Q: What does SCAN give for Y2Si2O7 (YPS) (space group #227) (ε_[110] = -0.5%, uniaxial) (remark: doubtful)?
A: The mean electron mass is 1.30 m_e.

Task: estimate the HSE06 result for columbite-type tin(IV) oxide (ε_[001] = -2.4%, uniaxial).
Answer: volume 12 Å³/atom
In the lab, unstrained SnO2 (P42/mnm) shows a volume of 11.92 Å³/atom (diffraction).

Task: estimate the RPA@r2SCAN result for Ti4W (space group #12).
Answer: energy of formation 0.1 eV/atom

Task: estimate the r2SCAN result for Hf2ZrPd4Ge2Si2 (space group Immm).
Answer: calculated band gap 0.0 eV

Q: What does PET-MAD-S 1.6 (machine-learned potential) give for Mg2Pb2ZnSe5 (space group Imm2)?
A: The volume is 30 Å³/atom.

Task: estimate the MACE-MPA-0 (machine-learned potential) result for CrVZr4N6 (space group #12).
Answer: shear modulus (Hill average) 119.4 GPa, Young's modulus (Hill average) 306.2 GPa, Poisson's ratio (Hill average) 0.283, longitudinal speed of sound in a polycrystal 7.636 km/s, transverse speed of sound in a polycrystal 4.203 km/s and elastic Debye temperature 621.5 K

Q: What does SCAN give for hcp columbium (space group #194)?
A: The volume is 18 Å³/atom.
In experiments on Nb (Im-3m), the volume is 18.56 Å³/atom (diffraction).

Q: What does HSE06 give for RaN2 (space group #15)?
A: The calculated band gap is 0.0 eV.

Q: What does HSEsol give for Al5Ga3PAs7 (space group #6) (ε_[001] = +0.8%, uniaxial)?
A: The calculated smallest direct gap is 1.815 eV.

Q: What does r2SCAN give for Al4Ag5 (space group #2) (ε_[001] = +0.75%, uniaxial)?
A: The longest distance from Ag to its first shell of neighbours is 2.971 Å and the mean transverse strain is -0.229 %.

Task: estimate the r2SCAN result for Au3CoKC6N6 (space group #149) (remark: doubtful: the run may have ended in a false, metastable or unconverged electronic or spin state).
Answer: volume 18 Å³/atom
In the lab, it shows a volume of 18.54 Å³/atom (diffraction).

Q: What does PBEsol give for In4AgCuNi6 (space group #139)?
A: The bulk modulus is 149 GPa.

Task: estimate the PBEsol+SOC result for Ga2Co4TaMg (space group #123) (ε_[110] = +2.25%, uniaxial).
Answer: calculated band gap 0.0 eV

Task: estimate the r2SCAN+D3(BJ) result for V2Pt3S4Se6 (space group P3m1).
Answer: volume 20 Å³/atom

Q: What does PET-OMat-S (machine-learned potential) give for PdCu2Zn2 (space group R-3m)?
A: The shear modulus (Hill average) is 31.03 GPa, the Young's modulus (Hill average) is 85.96 GPa, the elastic constant C11 is 203.5 GPa, the elastic constant C12 is 98.05 GPa, the elastic constant C13 is 86.03 GPa and the elastic constant C33 is 179.1 GPa.

Q: What does PBEsol give for SnZrSe2S2 (space group #81) (3 GPa)?
A: The mean electron mass is 0.52 m_e.

Task: estimate the LDA (VWN)+SOC result for Mo3NbSc2 (space group #166).
Answer: density of states within about 0.2 eV of the Fermi level 1.303 states/eV per atom

Q: What does TM give for ZnPt6Sb (space group #123) (under biaxial strain of -1.2% in the (001) plane)?
A: The density of states within about 0.2 eV of the Fermi level is 0.529 states/eV per atom.

Task: estimate the SevenNet-0+D3(BJ) (machine-learned potential) result for Sr2Ca2SbBiO (space group #107).
Answer: shear modulus (Hill average) 19.13 GPa, Young's modulus (Hill average) 49.94 GPa, elastic constant C11 69.60 GPa, elastic constant C12 34.94 GPa, elastic constant C13 28.55 GPa and elastic constant C33 62.58 GPa

Task: estimate the mBJ result for ZrO2 (zirconium(IV) oxide) (space group #29) (sheared by +4.5% between the [010] and [100] axes).
Answer: hole mass (harmonic mean over directions) 2.304 m_e

Task: estimate the HSE06 result for GaNiMg2O6 (space group #146) (under biaxial strain of +1% in the (0001) plane).
Answer: largest spin moment on one atom 0.314 μB

Q: What does r2SCAN give for MoNbTi2S8 (space group #25) (ε_[100] = +2%, uniaxial)?
A: The density of states within about 0.4 eV of the Fermi level is 0.387 states/eV per atom.

Q: What does PET-OMat-S (machine-learned potential) give for CrCu2K2Te4 (space group #12)?
A: The shear modulus (Hill average) is 13.01 GPa, the Young's modulus (Hill average) is 33.82 GPa, the Poisson's ratio (Hill average) is 0.300, the longitudinal speed of sound in a polycrystal is 2.975 km/s, the transverse speed of sound in a polycrystal is 1.590 km/s and the elastic Debye temperature is 175.1 K.

Task: estimate the r2SCAN result for Al2HgPo4 (space group #82) (under biaxial strain of +3% in the (001) plane).
Answer: volume 37 Å³/atom

Q: What does PBEsol give for In4Sc5Ge (space group #123) (+3% (110) biaxial strain, out-of-plane dimension fixed)?
A: The density of states within about 0.2 eV of the Fermi level is 1.116 states/eV per atom, the energy relative to the unstrained cell is 18.60 meV/atom and the mean in-plane stress, positive in tension is 4.566 GPa.

Q: What does PBEsol+DMFT give for MnPt6Fe5 (space group #65)?
A: The largest lasting moment of a d shell in the paramagnet is 3.870 μB and the largest instantaneous moment of a d shell is 3.987 μB.

Q: What does PBEsol give for Co7Cu (space group Imm2)?
A: The net moment is 1.4 μB/atom.

Q: What does WC give for Co3Fe (space group #187)?
A: The density of states within about 0.2 eV of the Fermi level is 1.168 states/eV per atom, the mean Fermi velocity is 2.505 10⁵ m/s, the spin polarisation near the Fermi level is -28.72 % and the largest spin moment on one atom is 2.123 μB.

Q: What does MACE-MPA-0 (machine-learned potential) give for CdLi2GeSe3Te (space group #8)?
A: The lowest optical phonon at the zone centre (negative if imaginary) is 44.70 cm⁻¹.

Q: What does PBEsol give for BiScO4 (space group #65)?
A: The volume is 13 Å³/atom.

Task: estimate the r2SCAN0 result for Sn3Pb3Cd2S8 (space group #25) (ε_[100] = +1.5%, uniaxial).
Answer: calculated smallest direct gap 0.928 eV

Q: What does MS-PBEl give for Pd9FeTi2 (space group #123)?
A: The density of states within about 0.4 eV of the Fermi level is 0.522 states/eV per atom, the spin polarisation near the Fermi level is -12.76 % and the largest spin moment on one atom is 3.517 μB.